{"compound": "Ti2AgIn", "space_group": "P4mm", "system": "+2% uniaxial strain along [100]", "method": "PET-OMat-S (machine-learned potential)", "remark": "without LO-TO splitting", "maximum zone-center phonon frequency (no LO-TO splitting) [1/cm]": 271}
{"compound": "AlB3N2As2", "space_group": "No. 8", "method": "GFN1-xTB (tight binding)", "remark": "without LO-TO splitting", "maximum zone-center phonon frequency (no LO-TO splitting) [1/cm]": 872}
{"compound": "CsO3Br", "space_group": "No. 160", "method": "r²SCAN", "remark": "without LO-TO splitting", "maximum zone-center phonon frequency (no LO-TO splitting) [1/cm]": 796}
{"compound": "yttrium tantalate", "space_group": "No. 115", "method": "MACE-MPA-0+D3(BJ) (machine-learned potential)", "remark": "without LO-TO splitting", "maximum zone-center phonon frequency (no LO-TO splitting) [1/cm]": 672, "observed": "YTaO4 (C2/c): highest zone-centre phonon 825 cm⁻¹ (powder, Raman at room temperature)"}
{"compound": "SiO2", "space_group": "Fd-3m", "system": "-2.4% uniaxial strain along [111]", "method": "non-SCC DFTB (tight binding)", "remark": "without LO-TO splitting", "maximum zone-center phonon frequency (no LO-TO splitting) [1/cm]": 1304, "observed": "unstrained SiO2 (P42/mnm): highest zone-centre phonon 966.2 cm⁻¹ (Raman)"}
{"compound": "BiSbSe3", "space_group": "No. 160", "method": "PET-MAD-S 1.6+D3(BJ) (machine-learned potential)", "remark": "without LO-TO splitting", "maximum zone-center phonon frequency (no LO-TO splitting) [1/cm]": 203}
{"compound": "2H-silicon", "method": "spline MEAM (force field)", "remark": "without LO-TO splitting", "maximum zone-center phonon frequency (no LO-TO splitting) [1/cm]": 505, "observed": "highest zone-centre phonon 516 cm⁻¹ (4-layer polytype, powder, Raman at room temperature)"}
{"compound": "NaHMn2O5", "space_group": "No. 8", "method": "SevenNet-0 (machine-learned potential)", "remark": "not the ground state; without LO-TO splitting", "maximum zone-center phonon frequency (no LO-TO splitting) [1/cm]": 3572}
{"compound": "ZnCa3F8", "space_group": "No. 65", "method": "GGA-PBE", "remark": "without LO-TO splitting", "maximum zone-center phonon frequency (no LO-TO splitting) [1/cm]": 393}
{"compound": "AgCd", "space_group": "No. 221", "method": "PET-MAD-S 1.6 (machine-learned potential)", "remark": "without LO-TO splitting", "maximum zone-center phonon frequency (no LO-TO splitting) [1/cm]": 128}
{"compound": "cubic cadmium sulfide", "space_group": "No. 216", "system": "(001) in-plane biaxial strain of +2%", "method": "GGA-PBE", "remark": "without LO-TO splitting", "maximum zone-center phonon frequency (no LO-TO splitting) [1/cm]": 214, "observed": "CdS (F-43m): highest zone-centre phonon 246 cm⁻¹ (film, 4.1 nm, 100 K, in situ resonant Raman)"}
{"compound": "GeZr2O6", "space_group": "C222", "method": "SevenNet-0 (machine-learned potential)", "remark": "without LO-TO splitting", "maximum zone-center phonon frequency (no LO-TO splitting) [1/cm]": 943}